Calculated properties

CdS [P3121] by PET-OMAD-S (machine-learned potential) → volume 22 A^3/atom [observed: CdS (F-43m): volume 24.81 Å³/atom (diffraction)]
W$_2$Mo$_2$Se$_3$Te$_5$ [P3m1], +2% uniaxial strain along [0001] by rev-vdW-DF2 → volume 24 A^3/atom
LiScMn$_2$O$_4$ [Pmmm] by PET-OMat-S (machine-learned potential) → volume 11 A^3/atom
HfTiSe$_4$ [P2$_1$/m] by PBEsol+U+D3(BJ)-ATM → volume 21 A^3/atom
TaMoS$_3$Se [P3m1], -0.5% biaxial strain in the (0001) plane by r2SCAN+D3(BJ) → volume 19 A^3/atom
CoNi$_3$GeSi$_3$ [Pm], -1.2% biaxial strain in the (001) plane by LDA → volume 12 A^3/atom
CoInO$_3$ [R32], at 4 GPa by SevenNet-l3i5 (machine-learned potential) → volume 11 A^3/atom
ScCu$_2$GaO$_4$ [P-3m1], -3% biaxial strain in the (0001) plane by r2SCAN → volume 11 A^3/atom
zinc-blende GaAs [F-43m], +1% biaxial strain in the (110) plane by PBEsol → volume 23 A^3/atom [observed: unstrained GaAs (F-43m): volume 22.59 Å³/atom (diffraction)]
Sc$_2$GaY$_2$N$_5$ [I4/mmm] by PET-MAD-S 1.6 (machine-learned potential) → volume 13 A^3/atom
Na2AgSbO4 [P-6m2] by revPBE → volume 16 A^3/atom
BST 50/50 [P4/mmm], -1.2% uniaxial strain along [100] by PBEsol → volume 12 A^3/atom
titanium [P6/mmm] by GFN1-xTB (tight binding) → volume 18 A^3/atom [observed: Ti (P63/mmc): volume 17.66 Å³/atom (diffraction)]
NbNi3P2 [Pm] by PBE → volume 12 A^3/atom
GaIn$_2$NAs$_2$ [I-4m2] by PBE → volume 23 A^3/atom
Zr$_2$TiN$_3$ [P2$_1$/m], -1% biaxial strain in the (010) plane by PBEsol → volume 11 A^3/atom
AlB2-type MgB2 [P6/mmm] by BLYP → volume 10 A^3/atom [observed: volume 9.68 Å³/atom (diffraction)]
Cs$_4$CaPb$_3$Br$_{12}$ [Im-3m] by r2SCAN → volume 41 A^3/atom
WGeSi [Amm2], -1% uniaxial strain along [010] by SevenNet-l3i5 (machine-learned potential) → volume 14 A^3/atom
Al$_2$Mo [P-3m1] by PET-OMAD-S (machine-learned potential) → volume 15 A^3/atom
Ca3SeTe2 [P-6m2] by PBEsol → volume 29 A^3/atom
GaSn [I-4m2] by PET-MAD-S 1.6 (machine-learned potential) → volume 23 A^3/atom
MoIrSi [F-43m] by r2SCAN → volume 17 A^3/atom
AuCu3-type lanthanum tristannide, +1.5% uniaxial strain along [001] by r2SCAN → volume 28 A^3/atom [observed: unstrained LaSn3 (Pm-3m): volume 27.17 Å³/atom (diffraction)]
In$_2$GaAs$_3$ [Cm] by PBE → volume 28 A^3/atom
Gd$_3$PtAu$_2$In [Pnma] by PBE+U → volume 24 A^3/atom
Mo$_6$LiS$_8$ [R-3] by PBE → volume 18 A^3/atom
La$_4$Y$_2$O$_9$ [R3] by MACE-MPA-0 (machine-learned potential) → volume 16 A^3/atom
CoNi3Si8 [Cmmm] by PBEsol → volume 13 A^3/atom
CsKNO8I [I-4m2], +2.4% uniaxial strain along [110] by PBE → volume 20 A^3/atom
BaHgSe2 [R-3m] by PBEsol → volume 43 A^3/atom [observed: BaHgSe2 (Pmc21): volume 30.76 Å³/atom (153 K, diffraction)]
CdI2-type magnesium diiodide by PBE+D3(BJ) → volume 34 A^3/atom [observed: volume 34.18 Å³/atom (150 K, diffraction)]